Simulation summary

| formula | symmetry | experiment | method | remark | mean atomic volume [Å^3/atom] |
|---|---|---|---|---|---|
| monoclinic Na₂CdGe₂S₆ | Cc | volume 23.99 Å³/atom (296 K, diffraction) | SCAN | - | 24 |
| monoclinic sodium titanium oxide Na₂Ti₃O₇ | P2₁/m | volume 12.16 Å³/atom (diffraction) | r2SCAN meta-GGA | - | 12 |
| orthorhombic cesium zinc tin selenide Cs₂ZnSn₃Se₈ | P2₁2₁2₁ | volume 32.44 Å³/atom (293 K, diffraction) | B3LYP | it relaxed far from the starting structure | 40 |
| tetragonal TmPO₄ | I4₁/amd | volume 11.62 Å³/atom (diffraction) | r²SCAN+D3 | - | 11 |
| spinel CdCr₂S₄ | - | volume 19.05 Å³/atom (diffraction) | r2SCAN meta-GGA | - | 19 |
| spinel HgIn₂S₄ | - | volume 22.57 Å³/atom (diffraction) | HSE06+D3 | - | 22 |
| B1 KCl | - | volume 31.15 Å³/atom (diffraction) | vdW-DF2 | - | 32 |
| cubic Laves phase CeAl₂ | - | volume 21.74 Å³/atom (diffraction) | DFT (PBEsol) | - | 20 |